LaCo$_{2}$Zn in R3m, no. 160 by DFT (r2SCAN) -> optical absorption per unit volume of a small spherical particle in water between 400 and 700 nm 15 μm²/μm³, optical absorption per unit volume of a small spherical particle in water between 700 and 1350 nm 5.1 μm²/μm³
ScPt9Al2 in P4/mmm by DFT (r2SCAN) -> Sc 3d projected DOS at the Fermi level (states/eV per Sc atom) 0.14, Pt 5d projected DOS at the Fermi level (states/eV per Pt atom) 0.75, Al 3p projected DOS at the Fermi level (states/eV per Al atom) 0.061
Y$_{2}$MnAg in P4/mmm, no. 123 by DFT (r2SCAN) -> ⟨q$_{Bader}$⟩(Y) 1.41 e, ⟨q$_{Bader}$⟩(Mn) -1.31 e, ⟨q$_{Bader}$⟩(Ag) -1.51 e
MgMn$_{2}$O$_{4}$ in I4$_{1}$/amd, no. 141 by r2SCAN+U -> pressure derivative of the band gap -16.6 meV/GPa, theoretical V(dE_g/dV) 2.34 eV, theoretical derivative of the smallest direct gap with respect to ln V 2.43 eV, volume scaling exponent of the magnetic moment 0.20, bulk modulus (K) 141 GPa; vs observed: MgMn2O4 (tetragonal spinel, I41/amd): bulk modulus 156 GPa (high-pressure synchrotron powder XRD)
Ca$_{3}$La$_{2}$Sn$_{4}$ in P2$_{1}$/c, no. 14 by DFT (r2SCAN) -> ⟨q$_{Bader}$⟩(Ca) 1.34 e, ⟨q$_{Bader}$⟩(La) 1.43 e, ⟨q$_{Bader}$⟩(Sn) -1.72 e
Ru$_{4}$RhPt in C2/m, no. 12 by DFT (r2SCAN) -> imaginary part of the dielectric constant due to interband transitions at 0.5 eV 130, imaginary part of the dielectric constant due to interband transitions at 0.75 eV 138, imaginary part of the dielectric constant due to interband transitions at 1 eV 117, imaginary part of the dielectric constant due to interband transitions at 1.25 eV 79, imaginary part of the dielectric constant due to interband transitions at 1.5 eV 62, imaginary part of the dielectric constant due to interband transitions at 2 eV 46
tetragonal Ta₄ZnB in P4/mcc by DFT (r2SCAN) -> cell volume per atom 15.0 Å³ per atom
Li$_{3}$CoMnO$_{5}$ in C2/m, no. 12 by r2SCAN+U -> hole eff. mass (b direction) 5.4 m_0, m$_{h}$* along a 13 m_0
AcTcO4Br in C2/m by hybrid DFT (HSE06) -> theoretical min. direct gap 1.91 eV
Hf2TiRh in P4/mmm by DFT (r2SCAN) -> worst-axis resistivity scaling figure of merit ρ$_{0}$ × λ 21.7 ×10⁻¹⁶ Ω m²
Ca$_{2}$AsCl in C2/c, no. 15 by hybrid DFT (HSE06) -> theoretical band gap 2.04 eV
K$_{3}$LaNd$_{2}$Te$_{6}$ in C2/m, no. 12 by r2SCAN+rVV10 -> electron effective mass along b 0.45 m_0, m$_{e}$*[100] 0.46 m_0, out-of-plane (⊥ ab) electron effective mass m* 0.69 m_0
MgZrTi$_{2}$C in P4/mmm, no. 123 by DFT (r2SCAN) -> ε′(633 nm) 3.0, imaginary relative permittivity (2nk) at 633 nm 20
Rh$_{3}$Zn$_{2}$Ga in Cmmm, no. 65 by DFT (r2SCAN) -> plasma energy ħω_p 6.22 eV, rms Fermi velocity ⟨v_F²⟩^(1/2) 7.76 ×10⁵ m/s, resistivity–mean free path product (ρλ) 10.3 ×10⁻¹⁶ Ω m², smallest principal plasma frequency 6.10 eV, largest principal value of ω$_{p}$ 6.36 eV, ρλ product along the best axis 9.89 ×10⁻¹⁶ Ω m²
PbSe2 in C2/m by r2SCAN+rVV10 -> pressure derivative of the band gap 58.0 meV/GPa, theoretical V(dE_g/dV) -1.43 eV, theoretical derivative of the smallest direct gap with respect to ln V -1.68 eV, bulk modulus (K) 24.7 GPa
C$_{4}$H$_{12}$AlN in P2$_{1}$/c, no. 14 by r2SCAN+rVV10 -> compression modulus 8 GPa
Ta2MnFe3 in R-3m by DFT (r2SCAN) -> cell volume per atom 13.4 Å³ per atom
BaPd$_{5}$As$_{3}$ in Cmcm, no. 63 by DFT (r2SCAN) -> 450 nm reflectance 47 %, 550 nm reflectance 53 %, 633 nm reflectance 57 %, 650 nm reflectance 56 %
C$_{3}$H$_{7}$BaN$_{3}$O$_{3}$S$_{3}$ in P2$_{1}$/c, no. 14 by r2SCAN+rVV10 -> occupation n_2p per N atom 3.6, occupied N 2p band centre relative to the VBM -4.90 eV, occupation n_1s per H atom 0.4, occupied H 1s band centre relative to the VBM -7.74 eV, occupation n_3p per S atom 4.4, occupied S 3p band centre relative to the VBM -1.51 eV
PbGdAgS3 in C2/m by hybrid DFT (HSE06) -> theoretical band gap 1.99 eV
Ti3TlC in Pm-3m by DFT (r2SCAN) -> elastic constant C$_{11}$ 285 GPa, elastic constant C$_{12}$ 90.7 GPa, elastic constant C$_{44}$ 72.7 GPa
BiCo$_{2}$GaS$_{6}$ in P2$_{1}$/m, no. 11 by DFT (r2SCAN) -> pressure derivative of the band gap -0.9 meV/GPa, theoretical V(dE_g/dV) 0.05 eV, theoretical derivative of the smallest direct gap with respect to ln V -1.63 eV, bulk modulus (K) 59.2 GPa
YZn$_{2}$Ga in P6$_{3}$/mmc, no. 194 by DFT (r2SCAN) -> occupation n_4d per Y atom 2.6, occupied Y 4d band center relative to the Fermi level -2.67 eV, occupation n_3d per Zn atom 9.9, occupied Zn 3d band center relative to the Fermi level -8.09 eV, occupation n_4s per Ga atom 1.3, occupied Ga 4s band center relative to the Fermi level -7.29 eV
ScAg7Zn5 in Imm2 by DFT (r2SCAN) -> perceptual lightness L* 86, a* 1, b* 10, chroma C* 10
C$_{5}$H$_{4}$N$_{2}$O$_{5}$Sr in P2$_{1}$/c, no. 14 by r2SCAN+rVV10 -> elastic constant C$_{11}$ 140 GPa, elastic constant C$_{12}$ 42.1 GPa, elastic constant C$_{13}$ 34.7 GPa, elastic constant C$_{22}$ 74.8 GPa, elastic constant C$_{23}$ 33.0 GPa, elastic constant C$_{33}$ 58.5 GPa
BaAlSi in P6$_{3}$/mmc, no. 194 by DFT (r2SCAN) -> DOS at the Fermi level 0.46 per eV per atom
Ba$_{2}$Au$_{3}$SnSb$_{4}$ in P$\bar{4}$m2, no. 115 by r2SCAN+rVV10 -> EFG tensor eigenvalue V$_{zz}$ for Ba 1.80 ×10²¹ V/m², EFG asymmetry parameter η at the Ba site 0.53, magnitude of the Ba quadrupole coupling constant 10.3 MHz, highest zero-field quadrupole resonance frequency of the Ba nuclei 5.37 MHz, EFG tensor eigenvalue V$_{zz}$ for Sn -19.6 ×10²¹ V/m², EFG asymmetry parameter η at the Sn site 0.00
RuPO$_{4}$ in Cmcm, no. 63 by hybrid DFT (HSE06) -> theoretical min. direct gap 2.43 eV
C$_{7}$H$_{15}$ClN$_{2}$O$_{4}$ in P1, no. 1 by r2SCAN+rVV10 -> pressure derivative of the band gap 61.1 meV/GPa, theoretical V(dE_g/dV) -1.06 eV, theoretical derivative of the smallest direct gap with respect to ln V -1.26 eV, bulk modulus (K) 17.3 GPa
CaPbMnSe3 in Cmcm by r2SCAN+rVV10 -> nearest-neighbour bond length d(Mn–Se) 2.49 Å, nearest-neighbour bond length d(Ca–Se) 2.95 Å, nearest-neighbour bond length d(Pb–Se) 3.11 Å
SnH$_{2}$F$_{2}$ in P2$_{1}$, no. 4 by r2SCAN+rVV10 -> cell volume per atom 14.2 Å³ per atom
KUO2S in P4mm by DFT (r2SCAN) -> occupation n_2p per O atom 4.6, occupied O 2p band centre relative to the VBM -3.43 eV, occupation n_3p per S atom 4.7, occupied S 3p band centre relative to the VBM -1.52 eV